DFT results

| formula | space group | system | experimental value | method | remark | result |
|---|---|---|---|---|---|---|
| K$_5$AuI$_4$ | I4/mmm | - | - | HSE06 | - | calculated E$_{gap}$ 3.49 eV |
| ZrRhAl$_2$ | P4/mmm | - | - | optB88-vdW | - | enthalpy of formation -0.64 eV atom⁻¹ |
| SnPbSeTe | Pmn2$_1$ | - | - | r2SCAN+rVV10 | - | lowest optical phonon frequency at Γ (imaginary shown as negative) 21.72 cm-1 |
| BaLuPd2P2 | C2/m | - | - | r2SCAN | - | mean atomic volume 21.0 Å³ per atom |
| GaBi$_3$SeTe$_5$ | Pm | - | - | MN12-SX | - | calculated lowest direct bandgap 1.016 eV |
| InNiSn | P4$_2$/mmc | - | - | PBEsol | - | bulk elastic modulus 86 GPa |
| Mg$_3$CdO$_4$ | R$\bar{3}$m | - | - | LDA | - | lowest optical phonon frequency at Γ (imaginary shown as negative) 121.2 cm-1 |
| CN$_6$O | Pnma | under 8 GPa | - | r2SCAN+D3(BJ)-ATM | - | calculated lowest direct bandgap 3.614 eV |
| Zr$_2$FeZn | P4/mmm | - | - | PET-OMat-S (machine-learned potential) | without LO-TO splitting | highest optical phonon frequency at Γ 216 cm-1 |
| SrAl$_4$O$_7$ | C2/c | under biaxial strain of +2% in the (001) plane | - | r2SCAN | - | maximum first-shell Sr–neighbour separation r$_{max}$ 2.765 Å; ε$_{zz}$ (z normal to the (001) plane) -1.298 % |
| SnSi5C4Ge2 | P3m1 | - | - | r2SCAN | - | enthalpy of formation 0.30 eV atom⁻¹ |
| CaMg$_2$Ni$_2$ | I4/mmm | - | - | PBEsol | - | enthalpy of formation -0.06 eV atom⁻¹ |
| delafossite CuAlO2 | R-3m | -3% biaxial strain in the (11-20) plane | unstrained CuAlO2 (R-3m): volume 10.04 Å³/atom (diffraction) | PET-MAD-S 1.6 (machine-learned potential) | - | mean atomic volume 9.5 Å³ per atom |
| Nb$_2$CSb | R$\bar{3}$m | - | - | PET-OMat-S (machine-learned potential) | - | bulk elastic modulus 157 GPa |
| Cd$_3$Sc$_3$As$_3$Se$_2$S | Cm | - | - | r2SCAN | - | highest phonon frequency at q = 0 for the cell used in the calculation 322.7 cm-1; alloy formation enthalpy from the R3m parent compounds CdScAsS and CdScAsSe -0.079 meV/atom |
| ScSbO$_3$ | R3m | - | - | r2SCAN | - | ρ 4.800 g/cm³; average nearest-neighbour interatomic distance 2.013 Å; lattice parameter along the a axis 5.867 Å; c lattice constant 7.476 Å; mean Sc-site bond distance (CN = 6) 2.144 Å |